First-principles data

[DFT-r2SCAN] monoclinic ordered ZrSi0.25Ge0.75 [Pm, monoclinic]: V/N = 19 Å^3/atom
[DFT-HSE06] TiHfO4 [I41/a]: V/N = 11 Å^3/atom
[DFT-HSE06] rhombohedral manganese hexafluorotitanate [R-3, rhombohedral]: V/N = 16 Å^3/atom
[AM05] calcium oxide: V/N = 14 Å^3/atom [measured: volume 13.94 Å³/atom (298 K, diffraction)]
[DFT-HSE06] hexagonal In3Ag4Sn [P-6m2, hexagonal]: V/N = 22 Å^3/atom
[PET-OMat-S (machine-learned potential)] cubic RhAu3 [Pm-3m, cubic]: V/N = 17 Å^3/atom
[DFT (LDA)] orthorhombic VK2Br3F [Immm, orthorhombic] (remark: not the ground state): V/N = 24 Å^3/atom
[DFT (LDA)] rhombohedral Ga2In2NAs3 [R3m, rhombohedral]: V/N = 22 Å^3/atom
[vdW-DF-cx] tetragonal cadmium germanium phosphide [P-4m2, tetragonal]: V/N = 22 Å^3/atom [measured: CdGeP2 (I-42d): volume 22.15 Å³/atom (diffraction)]
[DFT-r2SCAN] orthorhombic Hg2BeSe2Te [Imm2, orthorhombic]: V/N = 27 Å^3/atom
[DFT-r2SCAN] Ca4AlAs [P4/mmm]: V/N = 32 Å^3/atom
[DFT-HSE06] tetragonal Ag2BaSiSe4 [I-42m, tetragonal], biaxial ε_∥ = +1.5%, (001) plane: V/N = 27 Å^3/atom
[DFT-r2SCAN] cubic WScBaNaO6 [F-43m, cubic]: V/N = 13 Å^3/atom
[r2SCAN-L] tetragonal Al5RhZr [P4/mmm, tetragonal]: V/N = 17 Å^3/atom
[PET-OMat-S (machine-learned potential)] monoclinic In3NiCo2 [C2/m, monoclinic]: V/N = 16 Å^3/atom
[DFT-PBEsol] 2H-CuYO2, at 5 GPa: V/N = 15 Å^3/atom